DFT results

formula; symmetry; system; theory; remark; result; lab value
In3Al2P5; Cm; -; HSEsol; -; computed energy gap 2.10 eV; In3Al2P5 (alloy, P63mc): band gap = 2.23 eV (nanostructure, 300 K, photoluminescence)
Y2IrPt3Al4; P-4m2; -; DFT-HSE06; -; DOS near EF (about ±0.4 eV) 0.447 states/eV per atom; -
LaAu2; -; film, in (110) orientation,, ~8 Å thick; BEEF-vdW; -; computed energy gap 0.00 eV; -
Ga4Se3S; Cm; freestanding sheet, 1-layer; rev-vdW-DF2; doubtful; conduction band minimum below the vacuum level 4.17 eV; -
MgCu9Sn2; C2/m; neutral vacancy on the Cu sublattice (site 3 of 3), calculated in a cell of 36 atoms; DFT-r2SCAN; -; DOS near EF (about ±0.4 eV) 0.337 states/eV per atom; -
tin sesquiselenide (0 1 0); Pnma; film thickness 8.0 Å; DFT (LDA); doubtful: the cells may differ in a second way, such as a distortion that only some of them made, so their differences needn't come from the stated change; ionization potential (IP) 5.72 eV; -
BaMo2O6; C2/m; -; DFT-r2SCAN; -; volume per atom 15.1 A^3/atom; -
Mg4YAu5; P4/mmm; Mg-site Cd (next to 8 Au and 6 Mg), 1/16 substitution; DFT-r2SCAN; -; energy of substitution 0.72 eV; -
CaLaGaS4; P2_1/m; -; SevenNet-l3i5 (machine-learned potential); -; volume per atom 23.9 A^3/atom; -
ScFeAl2; P4/mmm; neutral antisite Sc on the Al sublattice, 32 atoms per supercell, pure elements as reference; DFT-r2SCAN; doubtful: it relaxed to a cell whose proportions differ from the given one's by over 8%; formation enthalpy 0.88 eV; -
KMg4Sb3; P4/mmm; -; DFT-r2SCAN; -; "computed maximum gap around the Fermi energy 1.058 eV; computed ε(lowest unoccupied) − ε(highest occupied) 1.058 eV"; -
La6TaO12; R-3; neutral vacancy on the O sublattice (next to 1 Ta), calculated in a cell of 38 atoms; DFT-r2SCAN; -; largest displacement magnitude among host-lattice atoms 0.290 Å; -
PdNi5 (10-10); P-62m; film thickness 15.1 Å; MEAM (force field); -; surface energy σ 1.89 J/m^2; -
Ti2MoGa2; P4/mbm; Ga-site Ge, 1/12 substitution; DFT-r2SCAN; -; DOS near EF (about ±0.4 eV) 0.593 states/eV per atom; -
Ti4NiCu; P4/mmm; Ni-site Zn, 1/4 substitution; DFT-HSE06; doubtful: it includes the strain energy of another functional's geometry; energy of substitution 0.41 eV; -
FeCo4Ni4 (0 0 1); I4/mmm; film thickness 5.2 Å; PBEsol+SOC; -; "DOS near EF (about ±0.2 eV) 1.484 states/eV per atom; maximum atom-resolved spin moment 3.012 μ_B; max. abs. orbital moment on a single atom 0.102 μ_B"; -
SrCuAs (11-20); P6_3/mmc; film thickness 4.2 Å; DFT (LDA); -; ionization potential (IP) 3.76 eV; -
SrGeSe3 (0 0 1); C2/m; film thickness 14.1 Å; DFT (LDA); doubtful: it includes the strain energy of another functional's geometry; surface energy σ 0.31 J/m^2; -
Zn3S2Se; P6_3mc; S-site Te (site 1 of 2), 1/16 substitution; DFT-HSE06; doubtful: it includes the strain energy of another functional's geometry; energy of substitution 1.02 eV; -
Na4AgCl5 (11-20); R-3m; film thickness 5.9 Å; BLYP; -; ionization potential (IP) 4.68 eV; -
Pd2As; Cc; neutral vacancy on the Pd sublattice (next to 4 As and 8 Pd), calculated in a cell of 36 atoms; DFT-r2SCAN; -; DOS near EF (about ±0.4 eV) 0.371 states/eV per atom; -
ZrSb (0 1 0); Cmcm; film thickness 5.2 Å; HISS; doubtful: it includes the strain energy of another functional's geometry; surface energy σ 0.99 J/m^2; -
NiAgCu2 (1 0 0); I4/mmm; film thickness 9.3 Å; DFT-PBEsol; -; surface energy σ 1.73 J/m^2; -
Cu2HgSiSe2Te2; Aem2; -; r²SCANh; -; computed energy gap 1.12 eV; -
In5As2Sb3; Imm2; -; HISS; -; electron band mass 0.03 m_e; -
Pb5SnS6; C2/m; neutral vacancy on the Pb sublattice (site 3 of 3), calculated in a cell of 36 atoms; DFT-r2SCAN; -; "mean outward NN displacement Δr around the defect 0.107 Å; largest displacement magnitude among host-lattice atoms 0.251 Å"; -
Na5BrI4; I4/mmm; -; HISS+SOC; -; computed energy gap 4.70 eV; -
Nb2WTiSi4; Pmm2; -; HSE12s; -; DOS near EF (about ±0.4 eV) 0.368 states/eV per atom; -
Ni4Zn3Ga; Pmma; neutral vacancy on the Ni sublattice (site 2 of 2), 32 atoms per supercell, pure elements as reference; DFT-PBEsol; -; formation enthalpy 0.93 eV; -
CsLiCdO2; C2/m; -; M06; -; computed energy gap 3.48 eV; -
Ca2Ir2In; P4/mbm; -; DFT-PBEsol; -; "elastic stiffness coefficient c33 131.9 GPa; elastic stiffness coefficient c44 35.02 GPa; Poisson's ratio (Voigt–Reuss–Hill average) 0.312; longitudinal sound speed in the polycrystalline material 3.977 km s⁻¹; S-wave velocity of the polycrystalline material 2.077 km s⁻¹; θD from elastic constants 249.4 K"; -
Co2Ag2Cu3; C2/m; -; DFT-PBEsol; -; volume per atom 12.7 A^3/atom; -